{"compound": "In2Al3P2As3", "space_group": "R3m", "method": "r2SCAN", "lowest optical-branch frequency at the BZ center (negative for an imaginary mode) [1/cm]": 42.24}
{"compound": "BiTe", "space_group": "P63/mmc", "method": "LDA", "remark": "doubtful: it includes the strain energy of another functional's geometry", "formation enthalpy [eV/atom]": 0.18, "measured": "BiTe (P-3m1): formation enthalpy = -34 kJ/mol (298 K, EMF of concentration cells)"}
{"compound": "CaTl2Si2", "space_group": "P4mm, No. 99", "system": "on the lattice of CaIn2Si2", "method": "LDA", "remark": "doubtful: the k-mesh, or the interpolation on it, may be too coarse", "electronic density of states near the Fermi level (within about 0.2 eV) [states/eV per atom]": 0.184}
{"compound": "CrBiMoSb3", "space_group": "Pm", "method": "PBE", "electronic density of states near the Fermi level (within about 0.2 eV) [states/eV per atom]": 0.768, "degree of spin polarisation around E_F [%]": -26.24, "highest spin moment of any atom [μB]": 2.565}
{"compound": "HfSe2", "system": "sheet", "method": "PBE", "remark": "without LO-TO splitting", "highest phonon wavenumber at q = 0 (without LO–TO splitting) [1/cm]": 222}
{"compound": "Sn3N4", "space_group": "I-43d, No. 220", "system": "at 15 GPa", "method": "r2SCAN", "cell length a [Å]": 7.037, "density [g/cc]": 7.857, "mean nearest-neighbour (NN) spacing [Å]": 2.047, "⟨d_NN⟩ (Sn site, 4-fold coordination) [Å]": 2.047, "measured": "Sn3N4 (γ, spinel, Fd-3m) at ambient pressure: density = 7.42 g/cm³"}
{"compound": "YTlTe2", "space_group": "I4/mcm, No. 140", "method": "PBEsol", "lowest optical-branch frequency at the BZ center (negative for an imaginary mode) [1/cm]": 28.22}
{"compound": "TiTaNb5N7", "space_group": "Cm", "method": "PBEsol", "formation enthalpy [eV/atom]": -1.32}
{"compound": "KLiTa2O6", "space_group": "Pmm2, No. 25", "method": "PBEsol", "remark": "doubtful", "hole conductivity effective mass (directional harmonic mean) [m₀]": 1.632}
{"compound": "InGaPSb", "space_group": "R3m, No. 160", "method": "PBEsol", "bulk modulus B_0 [GPa]": 58}
{"compound": "Cd4SeTe3", "space_group": "Cm", "system": "+2.4% biaxial strain in the (100) plane, other dimensions held", "method": "mBJ", "electron effective mass [m₀]": 0.15}
{"compound": "fluorite-type CoSi2", "system": "at 4.5 GPa", "method": "PBE", "V/N [Å3/atom]": 12.6, "measured": "CoSi2 (Fm-3m) at ambient pressure: volume = 12.87 Å³/atom (diffraction)"}